DFT results

Task: estimate the DFT-PBEsol result for MnCoPt2Ni2 (P2).
Answer: average volume per atom 12.3 Å³ per atom

Task: estimate the DFT-PBEsol result for AgAuIn4 (Ama2).
Answer: average volume per atom 22.3 Å³ per atom

Q: What does DFT-PBEsol give for HfZrZnCuSn$_{4}$ (Pmm2, No. 25)?
A: The average volume per atom is 19.7 Å³ per atom.

Q: What does PBEsol0 give for CuOCl (Pna2$_{1}$, No. 33)?
A: The calculated min. direct gap is 0.824 eV.

Task: estimate the DFT (r2SCAN) result for Ag$_{2}$MgGeSe$_{3}$Te (Cm, No. 8).
Answer: formation energy from the elements -0.47 eV per atom

Q: What does mBEEF give for Sc$_{4}$Au$_{3}$Cu (P4/mmm, No. 123) (under biaxial strain of -0.75% in the (001) plane)?
A: The electronic density of states near the Fermi level (within about 0.2 eV) is 0.605 states/eV per atom.

Q: What does vdW-DF3-opt1 give for Hf$_{4}$WS$_{4}$Se$_{6}$ (P3m1, No. 156) (remark: doubtful: the average over energy may be far from the value at the Fermi level itself, and can even change the other way)?
A: The electronic density of states near the Fermi level (within about 0.4 eV) is 0.218 states/eV per atom.

Q: What does DFT-PBEsol give for Sc$_{2}$PdSb$_{3}$ (P$\bar{4}$m2, No. 115) (under biaxial strain of -1.5% in the (001) plane)?
A: The average volume per atom is 21.7 Å³ per atom.

Task: estimate the DFT (r2SCAN) result for Ta$_{7}$In (Cmmm, No. 65) (at p = 3 GPa).
Answer: lattice parameter a 6.591 angstrom, b 13.05 angstrom, unit-cell edge length c 3.381 angstrom, ρ$_{calc}$ 15.77 g/cm3, avg. NN distance r$_{NN}$ 2.839 angstrom and minimum first-shell distance around In 2.975 angstrom

Q: What does DFT (LDA) give for MgSc$_{2}$TiO (P4/mmm, No. 123) (remark: doubtful: it includes the strain energy of another functional's geometry)?
A: The formation energy from the elements is -1.33 eV per atom.

Task: estimate the DFT-PBEsol result for Ba2BiNbO6 (C2/m).
Answer: Θ$_{D}$ (elastic) 330.5 K

Q: What does GLLB-SC give for AlSiO$_{3}$ (P$\bar{3}$1m, No. 162) (under biaxial strain of +1.5% in the (0001) plane)?
A: The hole eff. mass (directional harmonic avg.) is 0.973 m0.

Q: What does r²SCAN+rVV10 give for La2AgHg (Fm-3m)?
A: The formation energy from the elements is -0.43 eV per atom.

Q: What does hybrid DFT (HSE06) give for Co$_{2}$AlGa$_{2}$ (P$\bar{3}$m1, No. 164)?
A: The average volume per atom is 13.2 Å³ per atom.

Q: What does DFT (r2SCAN) give for Cu3Al (P63/mmc)?
A: The calculated band gap E$_{g}$ is 0.00 eV.

Q: What does WC give for MgInSnBi (P4mm, No. 99)?
A: The electronic density of states near the Fermi level (within about 0.2 eV) is 0.443 states/eV per atom and the Fermi velocity averaged over the Fermi surface is 9.248 10⁵ m/s.

Q: What does DFT (r2SCAN) give for In$_{4}$CaBi$_{2}$ (C2/m, No. 12) (with the lattice vectors of Li$_{4}$CaBi$_{2}$)?
A: The electronic density of states near the Fermi level (within about 0.2 eV) is 0.575 states/eV per atom.

Task: estimate the hybrid DFT (HSE06) result for uranium nitride chloride (P4/nmm, No. 129) (uniaxial ε_[001] = +3%, ε$_{⊥}$ = 0).
Answer: total magnetic moment per atom 0.67 μ_B/atom

Q: What does rMS-RPBEl give for RhAl$_{2}$ (Fm$\bar{3}$m, No. 225)?
A: The electronic density of states near the Fermi level (within about 0.2 eV) is 0.472 states/eV per atom and the Fermi velocity averaged over the Fermi surface is 8.114 10⁵ m/s.

Q: What does r²SCAN+D3(BJ) give for C$_{26}$H$_{12}$Br$_{4}$GaS$_{14}$ (P2$_{1}$/m, No. 11) (under biaxial strain of -0.8% in the (001) plane)?
A: The lattice parameter a is 6.945 angstrom, the b is 35.06 angstrom, the unit-cell edge length c is 7.630 angstrom, the ρ$_{calc}$ is 2.155 g/cm3, the avg. NN distance r$_{NN}$ is 1.424 angstrom and the minimum first-shell distance around Br is 2.330 angstrom.
In experiments on C26H12Br4GaS14 (P21/m), a = 7.073, b = 35.602, c = 7.661 Å (single crystal, 298.1 K, single-crystal X-ray diffraction, on the paper's own axes).

Q: What does SevenNet-0 (machine-learned potential) give for MoSn$_{2}$ (Fddd, No. 70)?
A: The formation energy from the elements is -0.05 eV per atom.

Q: What does hybrid DFT (HSE06) give for Fr$_{2}$CuCl$_{5}$ (P4/mmm, No. 123)?
A: The calculated band gap E$_{g}$ is 0.00 eV.

Q: What does DFT (r2SCAN) give for Zr$_{7}$TaSi$_{8}$ (Cm, No. 8)?
A: The average volume per atom is 17.3 Å³ per atom.

Task: estimate the DFT (r2SCAN) result for Rh$_{8}$Cu (I4/mmm, No. 139).
Answer: lattice parameter a 8.037 angstrom, unit-cell edge length c 3.795 angstrom, ρ$_{calc}$ 12.01 g/cm3, avg. NN distance r$_{NN}$ 2.668 angstrom, minimum first-shell distance around Cu 2.678 angstrom and first-shell Cu bond distance (max.) 2.690 angstrom